First-principles data

According to DFT (PBEsol), MoSn3S6Se2 [No. 12] has an atomic volume of 23.4 A^3/atom.
At the optPBE-vdW level, TiAu4 [No. 87] (+2% (001) biaxial strain) shows an atomic volume of 17.7 A^3/atom.
At the DFT (PBEsol) level, Na5CuAs2 [No. 166] shows an atomic volume of 22.4 A^3/atom.
According to MACE-MPA-0 (machine-learned potential), Ca4CoSe5 [No. 166] has an atomic volume of 24.3 A^3/atom.
At the r²SCAN+D3(BJ) level, Ta2SiSeTe [P3m1] shows an atomic volume of 21.6 A^3/atom.
According to DFT-LDA, α-magnesium sesquicarbide has an atomic volume of 12.1 A^3/atom.
At the r2SCAN meta-GGA level, BaAuGa2 [No. 63] shows an atomic volume of 24.8 A^3/atom.
At the SevenNet-0 (machine-learned potential) level, CaNiF5 [No. 71] (remark: doubtful: it relaxed to a cell whose proportions differ from the given one's by over 8%) shows an atomic volume of 14.7 A^3/atom.
According to PET-OMat-S (machine-learned potential), CaReSb2 [P4/nmm] has an atomic volume of 24.4 A^3/atom.
At the HSE06+D3 level, C12H8AgN5O3 [No. 5] (at 1.5 GPa) shows an atomic volume of 10.2 A^3/atom. In the lab, C12H8AgN5O3 (C2) at ambient pressure shows a volume of 11.46 Å³/atom (293 K, diffraction).
According to LAK, V2SiN2S2 [No. 187] has an atomic volume of 11.8 A^3/atom.
According to HSE06+D3(BJ), IFCl2 [No. 2] has an atomic volume of 26.5 A^3/atom.
According to r²SCAN+rVV10, Cr2TaHfC4 [No. 10] (remark: not the ground state) has an atomic volume of 10.4 A^3/atom.
According to DFT (PBEsol), Nb8Au [No. 139] (+1% (001) biaxial strain) has an atomic volume of 17.6 A^3/atom.
At the r2SCAN meta-GGA level, CaTi2O4-type magnesium aluminate shows an atomic volume of 8.5 A^3/atom. Measurements on MgAl2O4 (Fd-3m) find a volume of 9.45 Å³/atom (diffraction).
According to HSE06 hybrid DFT, ZnGa2SnO6 [No. 146] (+2% [11-20] uniaxial strain) has an atomic volume of 10.6 A^3/atom.
At the SevenNet-0 (machine-learned potential) level, HfTaO4 [No. 129] shows an atomic volume of 10.7 A^3/atom.
According to r²SCAN+rVV10, ZrW4Se10 [P-3m1] has an atomic volume of 21.5 A^3/atom.
According to DFT (PBEsol), C40 tantalum disilicide has an atomic volume of 14.4 A^3/atom. When it is measured, the volume is 14.47 Å³/atom (diffraction).
According to SG4, Ca2Zr2N5 [No. 123] has an atomic volume of 15.0 A^3/atom.
According to DFT (PBEsol), ordered LaAs0.5Sb0.5 [No. 74] has an atomic volume of 31.0 A^3/atom.
At the HSE06+D3 level, HfSn3S6Se2 [No. 156] (-1.5% (10-10) biaxial strain) shows an atomic volume of 23.6 A^3/atom.
According to DFT (PBEsol), ordered Ta0.375Nb0.625N [No. 187] (P-6m2 ordering, 6% unlike pairs) has an atomic volume of 10.6 A^3/atom.
According to HSE06+D3, C2H8MgN2O4S2 [P21/c] (at 8 GPa) has an atomic volume of 9.2 A^3/atom. When C2H8MgN2O4S2 (P21/c) at ambient pressure is measured, the volume is 12.83 Å³/atom (diffraction).